[PET-OMat-S (machine-learned potential)] BN in F-43m, -1.2% uniaxial strain along [110]: average volume per atom = 5.9 Å³/atom; vs measured: unstrained BN (F-43m): volume = 5.91 Å³/atom (diffraction)
[PET-OMat-S+D3(BJ) (machine-learned potential)] wurtzite ZnS in P63mc, +1% biaxial strain in the (0001) plane: average volume per atom = 19.8 Å³/atom; vs measured: unstrained ZnS (P63mc): volume = 19.81 Å³/atom (diffraction)
[GGA-PBEsol] hexagonal TaB₂: average volume per atom = 9.0 Å³/atom; vs measured: volume = 8.90 Å³/atom (diffraction)
[GFN1-xTB (tight binding)] InB3P4 in P-4m2: average volume per atom = 15.0 Å³/atom
[PET-MAD-S 1.6 (machine-learned potential)] rock-salt HfC in Fm-3m, at 4 GPa: average volume per atom = 12.3 Å³/atom
[Vashishta (force field)] SiO2 in Cc: average volume per atom = 14.4 Å³/atom; vs measured: volume = 14.74 Å³/atom (diffraction)
[PW91] YGaN2 in P-4m2, +0.75% biaxial strain in the (110) plane: average volume per atom = 15.2 Å³/atom
[LDA] rock-salt AgCl in Fm-3m: average volume per atom = 19.2 Å³/atom; vs measured: volume = 21.33 Å³/atom (diffraction)
[r2SCAN+SOC] TiAl₂ in I4/mmm: average volume per atom = 16.0 Å³/atom; vs measured: TiAl2 (Cmmm): volume = 16.09 Å³/atom (diffraction)
[PET-OMAD-S (machine-learned potential)] fcc Li: average volume per atom = 20.2 Å³/atom; vs measured: volume = 21.35 Å³/atom (diffraction)
[LDA] LuBS₃ in R-3c: average volume per atom = 19.8 Å³/atom
[r²SCAN] SnSiO4 in I-4, -1.2% uniaxial strain along [001]: average volume per atom = 17.8 Å³/atom
[GGA-PBEsol] HgAl2Te4 in I-4: average volume per atom = 31.7 Å³/atom
[AM05] ZnSe, +1.5% (001) biaxial strain: average volume per atom = 23.4 Å³/atom; vs measured: unstrained ZnSe (F-43m): volume = 22.76 Å³/atom (diffraction)
[GGA-PBEsol] Li₂CuSb in P6₃/mmc: average volume per atom = 17.6 Å³/atom
[GGA-PBEsol] rock-salt AgBr: average volume per atom = 22.8 Å³/atom; vs measured: volume = 24.04 Å³/atom (diffraction)
[PET-OMat-S (machine-learned potential)] ZnTe: average volume per atom = 29.5 Å³/atom; vs measured: volume = 28.22 Å³/atom (diffraction)
[LDA] epsilon-HfH2 in I4/mmm: average volume per atom = 8.3 Å³/atom; vs measured: volume = 8.77 Å³/atom (diffraction)
[WC] CuAl₂ in P4/mmm: average volume per atom = 16.0 Å³/atom; vs measured: CuAl2 (I4/mcm): volume = 14.96 Å³/atom (diffraction)
[PET-OMAD-S (machine-learned potential)] Cu3Au-type Pt₃Sn, pressure: 9 GPa: average volume per atom = 15.4 Å³/atom; vs measured: Pt3Sn (Pm-3m) at ambient pressure: volume = 16.00 Å³/atom (diffraction)
[LDA] half-Heusler LiInGe: average volume per atom = 19.9 Å³/atom
[r2SCAN+SOC] hcp La in P63/mmc: average volume per atom = 38.0 Å³/atom; vs measured: La (Fm-3m): volume = 37.03 Å³/atom (diffraction)
[PET-OMAD-S (machine-learned potential)] rock-salt KCl in Fm-3m: average volume per atom = 30.4 Å³/atom; vs measured: volume = 31.08 Å³/atom (298 K, diffraction)
[PET-MAD-S 1.6+D3(BJ) (machine-learned potential)] GaBP₂ in R3m, +2% (0001) biaxial strain: average volume per atom = 16.0 Å³/atom